Calculated properties

1. Cs3LaH6 [Fm-3m]: an estimate of Ce³⁺'s light (PBEsol ΔSCF and a learned potential's force constants, scaled to measurement) estimated E_em (Ce³⁺, 5d→4f) 2.01 eV
2. WAs6O12 [R-3]: r2SCAN meta-GGA volume 18 Å³ per atom
3. Sr5Nb2O10 [P1]: r²SCAN+rVV10 volume 15 Å³ per atom
4. Hf₆Ga₃Ge₆SiTe₂ [I-4m2, No. 119]: r²SCAN+rVV10 theoretical density 9.95 g/cm^3, signed distance to the hull of all other phases (positive above) 35 meV/atom, atomisation energy per atom 5.23 eV/atom, DOS at E_F 0.30 per eV per atom
5. TiTaS [Pmmn]: r2SCAN meta-GGA theoretical bandgap energy 0.0 eV
6. EuB₂O₄ [Pccn, No. 56]: HSE06 hybrid DFT theoretical bandgap energy 3.2 eV
7. NaRh₂Sn₂ [P4/mbm, No. 127]: r2SCAN meta-GGA rigidity modulus 52 GPa, elastic modulus (E) 136 GPa
8. pyrite-type CdSe₂: r²SCANh theoretical minimum vertical gap between the valence and conduction bands 1.78 eV, theoretical density 6.07 g/cm^3, signed distance to the hull of all other phases (positive above) 44 meV/atom
9. NaTaN2 [P-62m]: r2SCAN meta-GGA volume 19 Å³ per atom
10. Cs3Co2NbN4 [P-1]: r2SCAN meta-GGA energy change from FM to the most stable non-FM ordering -60 meV per magnetic atom
11. HfTaB₂C [R-3m, No. 166]: r2SCAN meta-GGA theoretical density 12.60 g/cm^3, atomisation energy per atom 7.76 eV/atom, DOS at E_F 0.113 per eV per atom
12. WN2 [P6422]: HSE06 hybrid DFT theoretical minimum vertical gap between the valence and conduction bands 1.80 eV